First-principles data

fcc indium
functional: PET-MAD-S 1.6 (machine-learned potential)
volume per atom: 26.0 A^3/atom
measured: In (I4/mmm): volume = 26.14 Å³/atom (diffraction)

LuYLa₂O₆ (P2₁/c), +2% isotropic strain within the (001) plane
functional: PBE
energy relative to the unstrained structure: 8.585 meV per atom
average in-plane stress (tensile positive): 4.564 GPa